At the rev-vdW-DF2 level, Hf₂W₂S₃Te₅ (No. 6) shows a volume of 24 Å³/atom. At the DFT (LDA) level, B20 RuGe (P213) (remark: doubtful: the gap is so narrow that the bands may be crossed or inverted) shows a calculated band gap of 0.1 eV. In the lab, it shows a band gap of 0.15 eV (B20 cubic, ceramic, electrical resistivity). According to DFT-r2SCAN, Al₃Ga₃N₅P (No. 156) has a density of states within about 0.4 eV of the Fermi level of 0.044 states/eV per atom. According to rigid-ion Morse (force field), GeSi₂O₆ (No. 5) has a volume of 14 Å³/atom. At the PET-OMat-S (machine-learned potential) level, TiW₂NbSi₄ (titanium tungsten niobium silicide) (No. 25) shows a lowest optical phonon at the zone centre (negative if imaginary) of 76.81 cm⁻¹. According to PET-OMat-S (machine-learned potential), GeSi4C5 (I-4m2) has a lowest optical phonon at the zone centre (negative if imaginary) of 179.3 cm⁻¹. At the MACE-MPA-0 (machine-learned potential) level, CrVO2S2 (Cmmm) shows a volume of 14 Å³/atom. According to rVV10, AlBP₂ (No. 156) has a density of 2.681 g/cm³, a mean distance to the nearest neighbour of 2.126 Å, a lattice constant a of 3.410 Å, a lattice constant c of 12.27 Å and a mean distance from the P site to its 3 nearest neighbours of 2.152 Å. At the MACE-MPA-0+D3(BJ) (machine-learned potential) level, MgTaNbO₆ (magnesium tantalum niobium oxide) (No. 102) ((001) in-plane biaxial strain of +1.5%) shows an energy relative to the unstrained cell of 4.989 meV/atom and a mean in-plane stress, positive in tension of 4.495 GPa. According to DFT-PBEsol, intermetallic Y₂PtPdBi₂ (No. 160) (applied [112̄0]–[11̄00] shear of +1.12%) has an energy relative to the unstrained cell of 0.332 meV/atom and a shear stress of 0.497 GPa. According to DFT-PBEsol, intermetallic CoAgAl₂ (No. 123) (alternating spin-up and spin-down (001) planes) has a lattice constant a of 2.863 Å, a lattice constant c of 6.673 Å, a density of 6.703 g/cm³ and a mean distance to the nearest neighbour of 2.544 Å. At the MACE-MPA-0 (machine-learned potential) level, CrW₂NbC₄ (chromium tungsten niobium carbide) (No. 25) shows a shear modulus (Hill average) of 147.8 GPa, a Young's modulus (Hill average) of 388.7 GPa, a Poisson's ratio (Hill average) of 0.315, a longitudinal speed of sound in a polycrystal of 6.928 km/s, a transverse speed of sound in a polycrystal of 3.602 km/s and an elastic Debye temperature of 553.2 K. At the DFT-PBE level, WC-type niobium(III) nitride (No. 187) ((0001) in-plane biaxial strain of -2.4%) shows a density of states within about 0.2 eV of the Fermi level of 0.098 states/eV per atom, an energy relative to the unstrained cell of 30.51 meV/atom and a mean in-plane stress, positive in tension of -19.14 GPa. At the DFT-PBEsol level, M'-yttrium orthotantalate (No. 13) ((010) in-plane biaxial strain of -1.2%) shows an energy relative to the unstrained cell of 4.165 meV/atom and a mean in-plane stress, positive in tension of -4.362 GPa. At the rev-vdW-DF2 level, W3MoS4Se4 (Pmm2) (at 0.5 GPa) shows a volume of 19 Å³/atom. According to DFT-r2SCAN, rhombohedral chromium sesquiselenide (No. 148) ((0001) in-plane biaxial strain of -1.2%) has a net moment of 1.2 μB/atom. At the AM05 level, hexagonal lanthanum sesquioxide shows an elastic constant C33 of 132.2 GPa, an elastic constant C44 of 69.13 GPa, a Poisson's ratio (Hill average) of 0.318, a longitudinal speed of sound in a polycrystal of 5.278 km/s, a transverse speed of sound in a polycrystal of 2.724 km/s and an elastic Debye temperature of 359.1 K. Experiment gives it a Debye temperature of 433 K. At the DFT-PBEsol level, AlBN2 (R3m) (-2% biaxial strain in the (0001) plane) shows a volume of 8 Å³/atom. According to LAK, CdCs₂SeSO₆ (No. 160) (at 3 GPa) has a mean electron mass of 0.68 m_e. At the DFT-r2SCAN level, lead zirconate titanate 50/50 (No. 25) (remark: without LO-TO splitting) shows a top optical phonon of 729 cm-1. At the DFT-PBEsol level, Hf₃ZrO₈ (hafnium zirconium oxide) (No. 111) (+2% uniaxial strain parallel to [001]) shows a lattice constant a of 5.025 Å, a lattice constant c of 5.259 Å, a density of 9.438 g/cm³, a mean distance to the nearest neighbour of 2.043 Å, a shortest distance from Hf to its first shell of neighbours of 2.035 Å and a longest distance from Hf to its first shell of neighbours of 2.046 Å. At the DFT-HSE06 level, Ga3AlO6 (R3) shows a calculated smallest direct gap of 4.928 eV. As measured, Al0.5Ga1.5O3 (alloy, monoclinic beta, C2/m) has a band gap of 5.15 eV (film, XPS energy loss onset). According to PET-OMAD-S (machine-learned potential), YIn2AlN4 (I4/mmm) has a bulk modulus of 176 GPa. According to PET-OMAD-S (machine-learned potential), Ga₂AlAs₃ (gallium aluminum arsenide) (No. 44) (+1% uniaxial strain parallel to [010]) has a lowest optical phonon at the zone centre (negative if imaginary) of 72.43 cm⁻¹. At the CHGNet 0.3.0+D3(BJ) (machine-learned potential) level, α-quartz silicon(IV) oxide shows a volume of 13 Å³/atom. When SiO2 (P3221) is measured, the volume is 13.03 Å³/atom (diffraction). At the DFT-PBE level, MoHfCN (No. 156) shows a density of states within about 0.2 eV of the Fermi level of 0.378 states/eV per atom and a mean Fermi velocity of 3.448 10⁵ m/s. At the MACE-MPA-0+D3(BJ) (machine-learned potential) level, Al4PAs3 (Cm) (-1.5% biaxial strain in the (001) plane) shows an energy relative to the unstrained cell of 3.758 meV/atom and a mean in-plane stress, positive in tension of -1.822 GPa. According to DFT-PBE, ilmenite-type magnesium metagermanate (No. 148) has a calculated smallest direct gap of 4.024 eV. Measurements on MgGeO3 (Pbca) find an optical gap of 5.68 eV (polycrystal, 295 K, diffuse reflectance). At the DFT-PBEsol level, ZrAu2 (I4/mmm) shows an energy of formation of -0.6 eV/atom. At the r²SCAN+D3(BJ) level, Mo₂W₂S₇Se (No. 6) ((001) in-plane biaxial strain of -2.4%) shows a hole mass (harmonic mean over directions) of 0.856 m_e, an energy relative to the unstrained cell of 20.45 meV/atom and a mean in-plane stress, positive in tension of -7.624 GPa. At the r²SCAN+rVV10 level, Fe₂EuPAs (No. 107) (-1.6% uniaxial strain parallel to [100]) shows a net moment of 2.1 μB/atom. At the DFT (LDA) level, HfTi₂V₃N₆ (hafnium titanium vanadium nitride) (No. 12) shows a density of states within about 0.4 eV of the Fermi level of 0.571 states/eV per atom.